Computed values

Rb₂Pb₂AsBi [P3m1]
functional: vdW-DF
hole effective mass (harmonic mean over directions): 0.288 m_0

AgNiIn₂ [P6̄m2]
functional: SOGGA
cell volume per atom: 17.6 Å³ per atom

Cs₂Cd₂PBi [P4mm]
functional: r2SCAN
formation energy from the elements: -0.41 eV per atom

dititanium carbide [P3̄m1]
functional: PBEsol
formation energy from the elements: -0.66 eV per atom

ordered Ba₀.₅Ca₀.₅CuAs₀.₅Sb₀.₅ [Pmma], 1 + 1 superlattice
functional: r2SCAN
formation energy from the elements: -0.82 eV per atom

ZrSnS₂Te₂ [Cc]
functional: rVV10
remark: doubtful: it includes the strain energy of another functional's geometry
formation energy from the elements: -0.71 eV per atom

hexagonal Ni₃Sn
functional: LDA
theoretical energy gap: 0.00 eV
experiment: band gap 0 eV (metallic, no gap)

ordered CaMgTa₀.₅Nb₀.₅N₃ [C2], 1 + 1 superlattice
functional: r2SCAN
formation energy from the elements: -1.32 eV per atom

Cs₂NiRhS₄ [P2/m], 3 + 3 superlattice
functional: PBEsol
net spin moment: 0.12 Bohr magnetons per atom

ordered Zr₀.₅Ti₀.₅Ir₂Cu [P4/mmm], 2 + 2 superlattice
functional: PBEsol
cell volume per atom: 14.2 Å³ per atom

Ba₂Ca₄SeTe₅ [C2/m]
functional: HSE06
mean separation ⟨d⟩ between barium and its 6 closest neighbors: 3.374 Å

CdZn₅Se₃S₃ [R3], 1 + 1 superlattice
functional: TASK
average electron effective mass: 0.21 m_0